crystal & space group & case & expt. & theory & remark & result \\
\hline
CaThF$_{6}$ & Fm$\bar{3}$m, cubic & - & - & DFT (PBEsol) & - & VRH Poisson's ratio 0.333 \\
LaPtSbO$_{6}$ & P312, trigonal & (0001) biaxial strain, ε$_{∥}$ = +1.6%, ε$_{⊥}$ = 0 & - & r2SCAN meta-GGA & - & total (electronic + ionic) dielectric constant 14 \\
VWRhPt & Pmmm & - & - & HSEsol & without LO-TO splitting & top zone-centre optical mode 252 cm-1 \\
Ti4CuInN2 & P-6m2 & - & - & PET-OMat-S (machine-learned potential) & - & bulk modulus 139 GPa \\
ordered Cs$_{0.5}$Rb$_{0.5}$InO & Cm, monoclinic & - & - & DSH & - & calculated minimum vertical band gap 2.352 eV \\
NaGaAs & C2/m, monoclinic & at a pressure of 6 GPa & - & rSCAN & - & V/N 21 Å³ per atom \\
Hf$_{3}$NbC$_{2}$N$_{2}$ & Pmm2, orthorhombic & - & - & MACE-MPA-0 (machine-learned potential) & - & enthalpy of formation -1.3 eV/atom \\
AgCu$_{4}$Sn & F$\bar{4}$3m, cubic & - & - & HSE06 hybrid DFT & without LO-TO splitting & top zone-centre optical mode 292 cm-1 \\
Ga$_{2}$NAs & P3m1, trigonal & ε$_{biax}$ = +0.5% in the (0001) plane & - & DFT-LDA & - & average DOS within approximately ±0.2 eV of the Fermi level 0.133 states/eV per atom; energy difference ΔE with respect to the unstrained lattice 0.485 meV/atom; mean biaxial stress (tension positive) 1.028 GPa \\
ScCoFeGe$_{2}$ & I$\bar{4}$m2, tetragonal & - & - & MACE-MPA-0 (machine-learned potential) & - & enthalpy of formation -0.5 eV/atom \\
Sc$_{3}$GeSe$_{2}$ & Immm, orthorhombic & +1.5% strain applied along the [100] axis & - & HSE06 hybrid DFT & - & lowest q = 0 optical phonon frequency ν$_{opt}$ (minus sign if imaginary) 108.5 cm-1 \\
KCu$_{2}$VO$_{4}$ & I$\bar{4}$2m, tetragonal & - & - & SevenNet-l3i5 (machine-learned potential) & without LO-TO splitting & top zone-centre optical mode 715 cm-1 \\
Sc$_{2}$CuRh$_{3}$Si$_{4}$ & C222, orthorhombic & - & - & r2SCAN meta-GGA & - & average DOS within approximately ±0.4 eV of the Fermi level 0.414 states/eV per atom; highest zone-center phonon frequency of the computed cell 510.0 cm-1; energy relative to the composition-weighted average of ScRh$_{2}$Si$_{2}$ and ScCu$_{2}$Si$_{2}$ in their I4/mmm forms 19.69 meV/atom \\
LaIn$_{2}$O$_{4}$I & P4/mmm, tetragonal & - & - & HSE06 hybrid DFT & - & lowest q = 0 optical phonon frequency ν$_{opt}$ (minus sign if imaginary) -66.07 cm-1 \\
Au$_{3}$Li & P4/mmm, tetragonal & - & - & PET-OMAD-S (machine-learned potential) & - & lowest q = 0 optical phonon frequency ν$_{opt}$ (minus sign if imaginary) 45.31 cm-1 \\
TiPtGe & P6$_{3}$mc, hexagonal & - & - & HSE06 hybrid DFT & - & stiffness matrix element C33 168.7 GPa; stiffness matrix element C44 60.09 GPa; VRH Poisson's ratio 0.325; longitudinal wave velocity of the polycrystalline aggregate 4.680 km/s; aggregate shear-wave velocity V$_{S}$ 2.383 km/s; θ$_{D}$ from elastic constants 315.1 K \\
TaSe$_{2}$H & R3m, rhombohedral & lattice fixed to that of TaS$_{2}$H & - & HSE06+D3 & without LO-TO splitting & top zone-centre optical mode 1513 cm-1 \\
ordered Sc$_{0.5}$Al$_{0.5}$N & R3m, rhombohedral & at a pressure of 6 GPa & - & r2SCAN meta-GGA & - & lowest q = 0 optical phonon frequency ν$_{opt}$ (minus sign if imaginary) 164.4 cm-1; direction-averaged lattice contribution to the thermal conductivity at 300 K 88.64 W m⁻¹ K⁻¹; 300 K lattice thermal conductivity (LTC) transverse to the c axis 105.5 W m⁻¹ K⁻¹; lattice contribution to the c-axis thermal conductivity at 300 K 54.86 W m⁻¹ K⁻¹; orientation-averaged phonon thermal conductivity at 300 K for isotopically pure material 88.71 W m⁻¹ K⁻¹ \\
CaGaH5 & F-43m & - & - & DFT (PBEsol) & - & hole effective mass m$_{h}$* harmonically averaged over directions 0.603 mₑ \\
Be2Zn2SeS3 & C2 & - & - & r²SCAN+D3(BJ) & - & calculated E$_{g}$ 3.3 eV \\
In5Ga2P7 & R3m & - & - & r2SCAN meta-GGA & - & V/N 24 Å³ per atom \\
tantalum(IV) sulfide & R$\bar{3}$m, rhombohedral & shear strain of +2.25% between the [11$\bar{2}$0] and [1$\bar{1}$00] directions & - & HSE06+D3(BJ) & - & Fermi-surface average of v$_{F}$ 6.742 10⁵ m/s; energy difference ΔE with respect to the unstrained lattice 2.460 meV/atom; shear stress 1.860 GPa \\
ordered Hf$_{0.5}$Ti$_{0.5}$Mo & P4/mmm, tetragonal & - & - & PET-OMAD-S (machine-learned potential) & - & enthalpy of formation 0.0 eV/atom \\
Ti$_{2}$NbSi$_{2}$ & P4/mbm, tetragonal & - & - & r2SCAN meta-GGA & - & lowest q = 0 optical phonon frequency ν$_{opt}$ (minus sign if imaginary) 121.9 cm-1 \\
K$_{4}$H$_{2}$ClBr & P2/m, monoclinic & at a pressure of 6 GPa & - & r²SCAN+D3(BJ) & - & V/N 22 Å³ per atom \\
K2GeBr4 & C2/m & - & - & DFT (PBEsol) & without LO-TO splitting & top zone-centre optical mode 155 cm-1 \\
Zr$_{2}$Co$_{3}$Al & R$\bar{3}$m, rhombohedral & - & - & r2SCAN meta-GGA & - & average DOS within approximately ±0.2 eV of the Fermi level 0.818 states/eV per atom \\
VNi$_{2}$Si$_{2}$ & I4/mmm, tetragonal & - & - & r2SCAN meta-GGA & - & total magnetic moment per atom 0.2 μB/atom \\
Mg$_{2}$ScCu & I4/mmm, tetragonal & - & - & r2SCAN meta-GGA & - & enthalpy of formation -0.1 eV/atom \\
Sr$_{2}$Ca$_{4}$TeSe$_{2}$S$_{3}$ & C2, monoclinic & - & - & r2SCAN meta-GGA & - & hole effective mass m$_{h}$* harmonically averaged over directions 0.500 mₑ; highest zone-center phonon frequency of the computed cell 251.2 cm-1; energy relative to the composition-weighted average of Sr$_{2}$Ca$_{4}$TeSe$_{5}$ and Sr$_{2}$Ca$_{4}$TeS$_{5}$ in their C2 forms 5.639 meV/atom \\
antiperovskite La3InN & Pm-3m & - & volume 26.96 Å³/atom (diffraction) & r2SCAN meta-GGA & - & V/N 27 Å³ per atom \\
NbPtCu$_{4}$ & F$\bar{4}$3m, cubic & - & - & WC & - & enthalpy of formation -0.2 eV/atom \\